Calculated properties

formula, symmetry, case, method, remark, result, observed
hexagonal Mg5Cd, P-62m, -, DFT (r2SCAN), -, D(E) averaged from about 0.2 eV below to about 0.2 eV above EF 0.332 states/eV per atom, -
monoclinic GeCu2O4, C2/c, -1.5% biaxial strain in the (110) plane, MACE-MPA-0 (machine-learned potential), doubtful: it relaxed to a cell whose proportions differ from the given one's by over 8%, "elastic strain energy 1.875 meV/atom; average in-plane normal stress (+ tensile, − compressive) -1.641 GPa", -
Heusler GaCo2Fe, -, at 6 GPa, BLYP, -, magnetic moment 1.25 μ_B/atom, GaCo2Fe (Fm-3m) at ambient pressure: saturation moment per atom = 1.29 μB (at 4.2 or 5 K)
tetragonal B2Al3N4P, I-4m2, -, DFT (PBEsol), -, electron band mass 0.39 m0, -
rhombohedral MoLi6O6, R-3, -, DFT (r2SCAN), -, "lowest zone-center optical phonon frequency (negative if imaginary) 182.6 cm⁻¹; mean electronic dielectric constant ε∞ 3.685; n_avg (long-wavelength limit, mean over directions) 1.920; birefringence Δn (ne − no) -0.024", -
tetragonal Sn2Cd2Se3Te, P4mm, -, LAK, doubtful: it includes the strain energy of another functional's geometry, ΔHf -0.38 eV atom⁻¹, -
cubic NbFePb2O6, Fm-3m, -, hybrid DFT (HSE06), not the ground state, highest spin magnetic moment among all atomic sites 4.237 μ_B, "PbFe0.5Nb0.5O3 (alloy, rhombohedral perovskite, R3): ordered moment = 0.8 μB (polycrystal, for Fe, 77 K, neutron diffraction)"
orthorhombic Hf2PbSrO6, Pmma, Pmma order with 67% unlike pairs, MACE-MPA-0 (machine-learned potential), -, ΔHf -3.14 eV atom⁻¹, -
tetragonal Ga7NP6, I-4m2, -, PET-MAD-S 1.6+D3(BJ) (machine-learned potential), -, "elastic stiffness c44 72.40 GPa; Voigt-Reuss-Hill Poisson ratio ν_VRH 0.247; empirical-model Hv 8.515 GPa; vL (polycrystal) 6.165 km/s; speed of sound (shear waves, polycrystal) 3.573 km/s; Debye temperature from elastic constants 446.6 K", -
LaNiO3, Pm-3m, -, DFT (PBEsol), -, mean atomic volume 10.8 Å³/atom, LaNiO3 (R-3c): volume = 11.25 Å³/atom (diffraction)
tetragonal In3AgFe2, P4/mmm, -, DFT (PBEsol), -, compression modulus 104 GPa, -
tetragonal Ir2Ru4Mn3Hf3, P4/mmm, -, HSEsol, -, D(E) averaged from about 0.4 eV below to about 0.4 eV above EF 0.389 states/eV per atom; spin polarization P close to the Fermi level 53.21 %; highest spin magnetic moment among all atomic sites 4.180 μ_B, -
trigonal GaIn7Se4S4, P3m1, +3% biaxial strain in the (0001) plane, DFT-LDA, -, calculated Eg^dir 0.240 eV, -
monoclinic PbIBr2, C2/m, -, TASK, doubtful, electron band mass 2.28 m0, -
orthorhombic Ag2Ir2Ca3SrN2, Pmma, -, OFR2, doubtful: it includes the strain energy of another functional's geometry, relative energy E_rel (reference: Fmmm ordering) -5.721 meV/atom, -
triclinic CuS2C2O6F6, P-1, -1.5% uniaxial strain along [010], SevenNet-0+D3(BJ) (machine-learned potential), -, mean atomic volume 12.6 Å³/atom, unstrained CuS2C2O6F6 (P-1): volume = 13.02 Å³/atom (diffraction)
rhombohedral Gd3MgO, R-3m, -, DFT (r2SCAN), -, magnetic moment 0.00 μ_B/atom, -
hexagonal Ge2Si, P-62m, -, DFT (PBEsol), -, mean atomic volume 17.5 Å³/atom, -
ScMnAsO, P4/nmm, spins parallel, hybrid DFT (HSE06), doubtful, magnetic moment 0.67 μ_B/atom, -
tetragonal Al2MoTi3, P4/mmm, -, HSE12s, -, calculated VBM–CBM gap 0.00 eV, -
tetragonal UPSe, P4/nmm, +1.6% uniaxial strain along [001], MACE-MPA-0 (machine-learned potential), -, mean atomic volume 20.3 Å³/atom, unstrained UPSe (P4/nmm): volume = 21.30 Å³/atom (diffraction)
tetragonal Al2NiCr, P4/mmm, -, DFT (PBEsol), -, calculated VBM–CBM gap 0.00 eV, -
trigonal BiLa3Se2, P-3m1, at 0.5 GPa, DFT (PBEsol), -, mean atomic volume 29.6 Å³/atom, -
trigonal Bi2Ti3HfP2, P3m1, -, PET-MAD-S 1.6 (machine-learned potential), -, ΔHf -0.88 eV atom⁻¹, -
cubic LuOH, F-43m, -, LDA (VWN), -, harmonic mean of the directional hole effective masses 1.640 m0, -
monoclinic SbAs3Se6, P21/m, -, rev-vdW-DF2, -, electron band mass 0.20 m0, -
orthorhombic Fe2Ti2Zr2As3, Imm2, -, hybrid DFT (HSE06), doubtful: it includes the strain energy of another functional's geometry, relative energy E_rel (reference: Amm2 ordering) -291.6 meV/atom, -
rhombohedral PbCaLi2Cl6, R3, -, PET-OMAD-S (machine-learned potential), -, lowest zone-center optical phonon frequency (negative if imaginary) 69.01 cm⁻¹, -
FeCo3Ni4, Immm, +1.6% biaxial strain in the (100) plane, DFT (PBEsol), -, magnetic moment 1.25 μ_B/atom, -
tetragonal Ni4MnY2P3, P-4m2, -, PBEsol+DMFT, -, largest lasting magnetic moment of any d shell in the paramagnetic regime 3.287 μ_B; largest instantaneous d-shell magnetic moment 3.486 μ_B, -
TaNbN2, Imm2, -, DFT (PBEsol), doubtful, "mean electronic dielectric constant ε∞ 22.79; n_avg (long-wavelength limit, mean over directions) 4.773", -
tetragonal MnLi2SiSe4, I-42m, "+2.25% biaxial strain in the (001) plane, other dimensions held", DFT (PBEsol), -, magnetic moment 0.62 μ_B/atom, -